Calculations on TaPt2Ag [I4/mmm] (on the lattice of HfPt2Ag) with PBEsol (remark: without LO-TO splitting) yield a highest zone-center phonon frequency of 174 cm-1. With PBEsol, we obtain for Sc₃As₂S [No. 164] (+1.2% biaxial strain in the (0001) plane) (remark: without LO-TO splitting) a highest zone-center phonon frequency of 296 cm-1. Calculations on Al₅GaP₅As [No. 8] (at 1 GPa) with r2SCAN (remark: without LO-TO splitting) yield a highest zone-center phonon frequency of 454 cm-1. Calculations on C40 CrSi₂ [No. 180] (-3% biaxial strain in the (0001) plane, other dimensions held) with BLYP (remark: without LO-TO splitting) yield a highest zone-center phonon frequency of 459 cm-1. Experimentally, unstrained CrSi2 (P6422) has a highest zone-centre phonon of 456 cm⁻¹ (single crystal, 295 K, circularly polarised Raman).